Calculated properties

DFT-r2SCAN run on TmRh₄B₄ (space group P4₂/nmc) finished: density ρ = 10.03 g/cm^3, formation energy ΔEcp relative to the most competing phases = 16 meV/atom, N(EF) = 0.45 per eV per atom
DFT-r2SCAN run on CrB-type HfAl finished: electron-phonon resistivity at 300 K = 24.9 micro-ohm cm
DFT-r2SCAN run on Sc₂Ge₂O₇ (space group P4₁2₁2) (remark: without LO-TO splitting) finished: highest optical phonon frequency at Γ = 935 cm^-1
Boltzmann equation in PET-MAD, on a structure that the potential relaxed and DFT didn't run on KCaBi (space group P4/nmm), temperature: 300 finished: proportion of lattice thermal conductivity due to interband phonon tunnelling at 300 K (Boltzmann transport, machine-learned interatomic potential) = 3 %, relative weight of the four-phonon channel in the scattering of phonons that carry heat, from MLIP-based Boltzmann transport at 300 K = 11 %, phonon mean free path at 50% cumulative lattice thermal conductivity at 300 K (BTE, machine-learning potential) = 16.7 nm
r2SCAN, from the optical spectrum run on LiMg₂In (space group Fm-3m) finished: Drude plasma frequency = 4.34 eV
DFT-HSE06 run on matlockite-type BaIF finished: theoretical Eg = 4.99 eV
rev-vdW-DF2 run on NH₄In₂I₃ (space group Cmm2) finished: density ρ = 4.63 g/cm^3
DFT-r2SCAN run on CsCl-type ZrCo finished: largest local moment = 1.50 Bohr magnetons, spin polarization ratio at the Fermi energy (absolute value) = 56 %
DFT-HSE06 run on Cs₂AgSbI₆ (space group I4/m) finished: theoretical Eg = 1.12 eV
DFT-HSE06 run on NaAlGeO₄ (space group P6₃) finished: theoretical Eg = 5.67 eV
DFT-r2SCAN run on AlSbI (space group P-3m1) finished: theoretical Kane energy EP of the lowest direct interband transition = 0.00 eV
DFT-r2SCAN run on PdAu₂ (space group C2/m) finished: product λ⟨ω²⟩ of EPC constant and mean square phonon frequency = 17 meV², logarithmic moment ω_log of the Eliashberg spectral function at the r2SCAN level = 9.7 meV
DFT-PBEsol run on LaNi₂RuB₂ (space group Cccm) finished: electron-phonon resistivity at 300 K = 26.6 micro-ohm cm
DFT-r2SCAN run on TeO2 (space group P-421m) finished: density ρ = 5.00 g/cm^3, formation energy ΔEcp relative to the most competing phases = 6 meV/atom, atomisation energy per atom = 3.70 eV per atom [expt.: TeO2 (P41212): cohesive energy = 3.57 eV per atom (heats of formation); TeO2 (paratellurite, P41212): density = 6 g/cm³ (293 K)]
r2SCAN+rVV10 run on SrZnSi (space group P63/mmc) finished: formation enthalpy = -0.52 eV per atom
RPBE against the same mixture run on Heusler LuCu2In (space group Fm-3m), compare: mixture finished: RPBE formation energy with respect to the mixture of competing phases = 33 meV/atom
DFT-HSE06 run on cubic perovskite KMgF₃ finished: theoretical lowest direct bandgap = 9.73 eV
DFT-PBEsol run on NiGaGe (space group F-43m) finished: density ρ = 7.51 g/cm^3, N(EF) = 0.33 per eV per atom
r2SCAN, of the electrons alone, at long wavelengths run on LuIn₆P₇S₂₈ (space group I-4) finished: n_max − n_min = 0.036, refractive index n = 2.293
DFT-PBE run on NaMgPb (space group P-62m) finished: V/N = 26.9 Å³/atom
G0W0 with spin-orbit coupling run on Na₆PbO₅ (space group I4mm) finished: theoretical Eg = 3.37 eV
optB86b-vdW run on GeSe (space group Pmmn) finished: V/N = 22.5 Å³/atom [expt.: GeSe (Pnma): volume = 22.57 Å³/atom (diffraction)]
G0W0 from r2SCAN run on AuScO₂ (space group R-3m) finished: smallest direct quasiparticle gap from G0W0 on top of r2SCAN = 3.38 eV, smallest vertical gap minus band gap by single-shot GW on r2SCAN orbitals = 0.02 eV
DFT-HSE06 run on (H₃O)PbI₃ (space group R3c) finished: theoretical lowest direct bandgap = 2.72 eV
r2SCAN+rVV10 run on Li₃Pt₂F (space group R-3m) finished: V/N = 11.6 Å³/atom
DFT-r2SCAN run on Cu₂ZnGa (space group Pnma), wavelength: 633, thickness: 10 finished: CIELAB yellow-blue coordinate b* = -5, chroma √(a*² + b*²) = 7, fraction of incident solar radiation absorbed by a flat surface = 27 %, luminous transmittance in daylight (10 nm film) = 17 %, hyperbolic bandwidth = 0.00 eV, reflectance difference between polarizations at 633 nm = 7 points
G0W0 from r2SCAN run on Mg₂In₂Te₅ (space group P-3m1) finished: smallest direct quasiparticle gap from G0W0 on top of r2SCAN = 1.37 eV, smallest vertical gap minus band gap by single-shot GW on r2SCAN orbitals = 0.04 eV
DFT-r2SCAN run on Li₂AlO₂F (space group P-3m1), gap: HSE06, wavelength: 589, thickness: 500 finished: theoretical Kane energy EP of the lowest direct interband transition = 8.56 eV
phonons alone in PBEsol, at 300 K run on Pd₃Pb₂S₂ (space group R-3m) finished: electron MFP at 300 K = 9.3 nm
DFT-r2SCAN run on ScBeSi (space group P4/nmm) finished: formation energy ΔEcp relative to the most competing phases = 109 meV/atom, N(EF) = 0.59 per eV per atom
DFT-r2SCAN run on RbNa(IO3)2 (space group Pc) finished: formation enthalpy = -0.95 eV per atom
r2SCAN+rVV10 run on Ba₃B₂C₄N₄ (space group C2/m) finished: V/N = 18.7 Å³/atom